| formula | symmetry | system | theory | remark | result | experiment |
|---|---|---|---|---|---|---|
| layered lithium nickel oxide | R3̄m | - | WC | - | magnetic moment 0.2 μB/atom | - |
| HfZr₂TiS₈ | P4̄2m | - | PBEsol+U | - | CBM effective mass 0.28 m_e | - |
| aluminum nitride (AlN) | F4̄3m | - | GW (G₀W₀@PBEsol) | - | computed E_g (direct) 5.825 eV | AlN (F-43m): smallest direct gap = 5.93 eV (film, spectroscopic ellipsometry) |
| CdBe₃Te₄ | P4̄3m | - | SevenNet-l3i5 (machine-learned potential) | - | volume per atom 26 Å^3/atom | - |
| LiLaCu₄Ge₄ | P4mm | - | MACE-MPA-0 (machine-learned potential) | without LO-TO splitting | ω_max(Γ) 220 cm^-1 | - |
| vanadium dioxide (VO₂) | P2₁/c | - | PBE | - | E_f -2.3 eV/atom | formation enthalpy = -715.5 kJ/mol (298 K) |
| L21 VFe₂Al | - | - | PBEsol | doubtful | average DOS within approximately ±0.2 eV of the Fermi level 0.096 states/eV per atom | - |
| SiSn | P63mc | - | PET-OMAD-S (machine-learned potential) | - | bulk modulus K 58 GPa | - |
| W₂SSe₃ | P3m1 | - | GFN1-xTB (tight binding) | - | volume per atom 18 Å^3/atom | - |
| PbZnSSe | R3m | - | vdW-DF-cx | - | G_VRH 26.55 GPa; E_Hill 70.81 GPa; elastic tensor component C11 98.59 GPa; elastic tensor component C12 56.56 GPa; elastic tensor component C13 55.08 GPa; elastic tensor component C33 106.7 GPa | - |
| Sb₄S₃SeTe₂ | - | two-dimensional (2D) nanosheet, uniaxially strained in-plane by +1.2%, normal to a shortest lattice vector | PET-MAD-S 1.6+D3(BJ) (machine-learned potential) | - | total energy per atom referenced to zero strain 0.300 meV/atom; uniaxial stress (tension positive) 0.272 N/m | - |
| Nb4CN3 | Pm-3m | - | SevenNet-l3i5 (machine-learned potential) | - | E_f -0.8 eV/atom | - |
| InTlAlAs3 | Cm | - | PBE+D3(BJ) | - | E_f -0.1 eV/atom | - |
| β-quartz silica | - | +1.2% (101̄0) biaxial strain | PBEsol | - | volume per atom 14 Å^3/atom | unstrained SiO2 (P6222): volume = 13.23 Å³/atom (diffraction) |
| Al7Mo | Pm-3 | - | EAM (force field) | - | longitudinal acoustic velocity (polycrystalline average) 5.857 km/s; polycrystalline transverse sound velocity 2.690 km/s; elastic-constant Debye temperature T_D 347.6 K | - |
| MoReS3Se | Pmm2 | - | rev-vdW-DF2 | - | maximum distance from Mo to its first-shell neighbors 2.544 angstrom | - |
| rosiaite-type nickel antimonate | - | - | LDA | - | E_f -1.2 eV/atom | - |
| Mg₂SnGeO₆ | R3 | - | PBEsol | - | volume per atom 11 Å^3/atom | - |
| PtPdSi₂ | Pmn2₁ | - | r2SCAN | - | average DOS within approximately ±0.2 eV of the Fermi level 0.249 states/eV per atom | - |
| Y2Ru2GeSi | Pmn21 | +0.5% uniaxial strain along [100] | PBE | - | volume per atom 18 Å^3/atom | - |
| Li₂FeO₃ | Cmc2₁ | - | PBEsol0 | doubtful: the step to a band edge, which was taken from another method's bands, may not hold here | computed E_g (direct) 3.019 eV | - |
| ZrCoGe₂ | Pmc2₁ | - | PET-OMat-S (machine-learned potential) | - | volume per atom 16 Å^3/atom | - |
| ZrAg | Pm3̄m | - | optB88-vdW | - | average DOS within approximately ±0.2 eV of the Fermi level 1.475 states/eV per atom; mean Fermi speed 3.034 10⁵ m/s | - |
| Pd₁₂Sn₃Sb | Pmm2 | - | PET-OMat-S (machine-learned potential) | - | min. optical phonon freq. at Γ (imag. as negative) 34.86 cm^-1 | - |